Benchmark for C5H5NBrCl (P21/m)

Volume. Experiment gives 12.97 Å³/atom (295 K, diffraction) and 13.26 Å³/atom (295 K, diffraction). Calculations give 12.62 Å³/atom with r²SCAN+D4 and 12.05 Å³/atom with r²SCAN+rVV10.